Simulation summary

C12H12N2Te2 (space group P-1), P = 3 GPa by r²SCAN+D3(BJ) → calculated lowest direct bandgap 1.372 eV
YAlO3 (space group Pnma), -0.5% biaxial strain in the (001) plane by HLE17 → calculated lowest direct bandgap 6.305 eV
GeCl3 (space group R-3) by DD-RSH-CAM → calculated lowest direct bandgap 7.068 eV
KCdCO3F (space group P-6m2), P = 6 GPa by HSE06@PBE → calculated lowest direct bandgap 4.154 eV [experiment: KCdCO3F (P-6m2) at ambient pressure: optical gap = 5.46 eV (powder, UV-vis diffuse reflectance)]